Computed values

| compound | symmetry | system | method | remark | result | experimental value |
|---|---|---|---|---|---|---|
| KAlSbH | R3m | - | B1WC | - | calculated smallest direct gap 2.785 eV | - |
| LaPtSbO₆ | P312 | - | DFT-HSE06 | - | calculated smallest direct gap 4.268 eV | - |
| Al3PSb2 | P3m1 | - | vdW-DF3-opt1 | - | calculated smallest direct gap 0.325 eV | - |
| Zr₄Fe₂Pd₂Bi₃Sb | C2 | - | DFT-r2SCAN | - | calculated smallest direct gap 1.042 eV | - |
| Cu2Ga2STe3 | C2 | +2% biaxial strain in the (001) plane | DFT-r2SCAN | - | calculated smallest direct gap 0.589 eV | - |
| rutile germanium(IV) oxide | - | - | DD-r2SCANH | - | calculated smallest direct gap 4.697 eV | band gap = 4.68 eV (rutile) |
| ScMg₃AlO₆ | R3m | - | evGW0@PBEsol | - | calculated smallest direct gap 5.779 eV | - |
| α-PbO2-type calcium dichloride | - | - | DFT-HSE06 | - | calculated smallest direct gap 6.989 eV | CaCl2 (Pnnm): band gap = 10.5 eV (single crystal, XPS and quantum yield) |
| Al3PAs2 | P3m1 | +2.4% biaxial strain in the (0001) plane, other dimensions held | DFT-r2SCAN | - | calculated smallest direct gap 2.358 eV | - |
| Bi₄Sb₂S₃ | P3̄m1 | - | DD-r2SCANH | - | calculated smallest direct gap 0.836 eV | - |
| trilithium antimonide | Fm3̄m | +2.4% shear deformation between [110] and [001] | DFT-HSE06 | - | calculated smallest direct gap 2.997 eV; energy relative to the unstrained cell 1.589 meV/atom; shear stress 1.229 GPa | Li3Sb (Fm-3m): smallest direct gap = 3.1 eV (film, optical) |
| YTaN₂O | Pmc2₁ | - | DFT-r2SCAN | - | calculated smallest direct gap 2.382 eV | YTaN2O (alloy, Pnma): band gap = 2.1 eV (diffuse reflectance) |
| KLaPbF₆ | P3 | - | r2SCANh | - | calculated smallest direct gap 6.456 eV | - |
| PbZn₃S₃Te | P3m1 | - | WC | - | calculated smallest direct gap 0.669 eV | - |
| MgZnO2 | P4/nmm | -1.5% uniaxial strain along [100] | DFT (LDA) | - | calculated smallest direct gap 3.016 eV | MgZnO2 (alloy, P63mc): band gap = 4.5 eV (film) |
| Sn₅S₃Te₂ | C2/m | - | HISS+SOC | doubtful: the gap is so narrow that the bands may be crossed or inverted | calculated smallest direct gap 0.180 eV | - |
| In₅AlP₅As | P3m1 | - | r2SCANh | - | calculated smallest direct gap 1.426 eV | - |
| zirconium(IV) selenide | Pbca | - | DFT-HSE06 | - | calculated smallest direct gap 1.347 eV | ZrSe2 (P-3m1): smallest direct gap = 1.61 eV |
| K₄IBrCl₂F₄ | Amm2 | -3% (001) biaxial strain | DFT-r2SCAN | - | calculated smallest direct gap 2.309 eV | - |
| Ca₃ZnN₂O | P4/mmm | - | r2SCANh | - | calculated smallest direct gap 2.138 eV | - |
| Ge₂S₃ | R3̄ | - | DFT-HSE06 | - | calculated smallest direct gap 1.044 eV | - |
| BaSiF6 | Fm-3m | +1.5% biaxial strain in the (001) plane | DFT-r2SCAN | - | calculated smallest direct gap 7.631 eV | - |
| RbMgAs | P4/nmm | - | DFT-PBEsol | - | calculated smallest direct gap 1.140 eV | - |
| Cs2SnHgBr6 | R-3 | +3.6% biaxial strain in the (0001) plane | DFT-HSE06 | - | calculated smallest direct gap 1.785 eV; energy relative to the unstrained cell 9.332 meV/atom; mean in-plane stress, positive in tension 1.100 GPa | - |
| Li₂MgHgF₆ | R3 | under uniaxial strain of +3% in the [0001] direction | DFT-HSE06 | - | calculated smallest direct gap 5.100 eV | - |
| Sc₂ZnGeO₆ | R3̄ | - | DD-RSH-CAM | - | calculated smallest direct gap 7.352 eV | - |
| MgCdCa₂O₄ | R3m | - | r2SCAN+rVV10 | - | calculated smallest direct gap 1.946 eV | - |
| diniobium pentoxide | Pmmn | - | DD-RSH-CAM | - | calculated smallest direct gap 5.379 eV | Nb2O5 (orthorhombic T-phase, Pbam): band gap = 3.42 eV (powder, UV-vis spectroscopy) |
| Cs₂Cd₂SSe₂ | C2/m | +2% (100) biaxial strain | optB88-vdW | - | calculated smallest direct gap 1.217 eV | - |
| InGaSTe | P3̄m1 | -1% (0001) biaxial strain | HSEsol | - | calculated smallest direct gap 0.378 eV | - |
| CaZrH6 | Fm-3m | - | DD-r2SCANH | - | calculated smallest direct gap 5.390 eV | - |
| BaScSiF | P4/nmm | +0.75% (100) biaxial strain | GW (G₀W₀@r2SCAN) | - | calculated smallest direct gap 1.727 eV | - |